Calculations on inverse spinel nickel ferrite in Imma (lattice parameters and atomic positions from r2SCAN+U) with mTASK yield a calculated band gap of 1.65 eV.
Calculations on MAX-phase Ti<sub>2</sub>GeC with optB88-vdW yield an isotropic shear modulus of 105 GPa, an isotropic Young's modulus of 258 GPa, an isotropic Poisson's ratio of 0.226, an elastic constant C11 of 285 GPa, an elastic constant C12 of 80.5 GPa and an elastic constant C13 of 97.4 GPa.
Calculations on inyoite (CaB<sub>3</sub>O<sub>3</sub>(OH)<sub>5</sub>·4H<sub>2</sub>O) with r²SCAN+D3 yield a volume of 8.1 Å³ per atom.
With AM05, we obtain for V5Ge3 in I4/mcm a magnetic moment of 0.00 μB per atom.
With vdW-DF2, we obtain for HoIr in Pm-3m (remark: 4f moments left out) a spin moment of Ir of 0.00 μB.
With r²SCAN+rVV10, we obtain for rhombohedral Sb2Te3 in R-3m a volume of 32.8 Å³ per atom. Experiment gives it a volume of 31.24 Å³/atom (diffraction).
Calculations on 3R-silver indium oxide with revPBE+D3 yield a calculated band gap of 0.30 eV. Experimentally, it has a band gap of 2.0 eV.
Calculations on clathrate-I Ba<sub>4</sub>Cu<sub>3</sub>Ge<sub>20</sub> with optB86b-vdW yield a lattice constant a of 10.698 Å. Measurements on it find a = 10.676 Å (diffraction).
Calculations on rock-salt rubidium bromide with r²SCAN+D3 yield a TO phonon at Γ of 93.5 cm⁻¹. When RbBr (Fm-3m) is measured, the zone-centre TO phonon is 88 cm⁻¹ (infrared reflectivity oscillator fit).
With revPBE+D3, we obtain for rock-salt silver bromide in Fm-3m a lattice constant a of 5.713 Å. Experiment gives it a = 5.78 Å (cubic).
Calculations on tugarinovite (molybdenum dioxide) with r2SCAN yield a volume of 10.9 Å³ per atom. As measured, it has a volume of 10.83 Å³/atom (diffraction).
Calculations on spinel cobalt(II,III) oxide with r2SCAN yield a lattice constant a of 8.045 Å. As measured, Co3O4 (Fd-3m) has a = 8.084 Å (spinel).